First-principles data

LiMgN in F-43m by PBE0@PBE -> calculated band gap 4.20 eV [experimental value: LiMgN (alloy, Fm-3m): band gap 3.3 eV]